First-principles data

formula & symmetry & functional & result & measured \\
\hline
PbBrF & P4/nmm & revPBE+D3 & elastic modulus C$_{33}$ 49.5 GPa; elastic modulus C$_{44}$ 20.0 GPa; elastic modulus C$_{66}$ 29.4 GPa & - \\
BaCu$_{2}$GeS$_{4}$ & P3$_{1}$21 & DFT-PBEsol & ΔE$_{f}$ -0.86 eV atom⁻¹ & - \\
cubic CaZrO$_{3}$ & - & HSEsol & ΔE$_{f}$ -3.32 eV atom⁻¹ & CaZrO3 (Pnma): formation enthalpy -1767 kJ/mol, or -3.662 eV/atom (298 K, Kubaschewski's thermochemical tables) \\
HgCr$_{2}$Se$_{4}$ (mercury chromium selenide) & Fd-3m & optB88-vdW & magnetic moment 0.86 Bohr magnetons per atom & saturation moment per atom 0.8 μB (spinel) \\